Computed values

r²SCAN run on K2NiF4-type Ba2RuO4 (I4/mmm), metal: Li finished: reductive stability limit versus lithium metal = 2.03 V, specific capacity for the first step of reduction by lithium = 41 mAh/g
a fit to the RPA's screening (on r²SCAN's bands) run on CuCd2GaSe4 (I-42m) finished: range-separation parameter = 1.19 Å⁻¹
r²SCAN+rVV10 run on intermetallic RuAl3 (P42/mnm, No. 136) finished: formation energy per atom = -0.49 eV atom⁻¹
r²SCAN run on Ga2GeO5 (Pnma) finished: G = 64 GPa, tensile modulus = 167 GPa
r²SCAN+rVV10 run on BiScS3 (R3c) finished: G = 27 GPa, tensile modulus = 71 GPa
r²SCAN run on SrMg2As2 (strontium magnesium arsenide) (P-3m1, No. 164) finished: formation energy per atom = -1.16 eV atom⁻¹
r²SCAN run on Zr3AsTe3 (P63/m, No. 176) finished: net magnetic moment μ = 0.00 μB/atom
HSE run on K2TeSe3 (P21/c, No. 14) finished: theoretical direct gap Eg^dir = 2.68 eV, theoretical energy gap including spin-orbit interaction = 2.54 eV
RPBE run on Ru4BeSi3 (ruthenium beryllium silicide) (I4/mmm, No. 139), (100) facet finished: RPBE adsorption energy of CO = -1.71 eV
r²SCAN run on SrSeO4 (P21/c, No. 14) finished: mean atomic volume = 14.6 Å³ per atom; vs lab value: volume 14.52 Å³/atom (diffraction)
r²SCANh run on Zn8Al15BO32 (R-3m, No. 166) finished: mean atomic volume = 9.2 Å³ per atom
r²SCAN+rVV10 run on NaAg4F5 (I4/m) finished: G = 16 GPa, tensile modulus = 45 GPa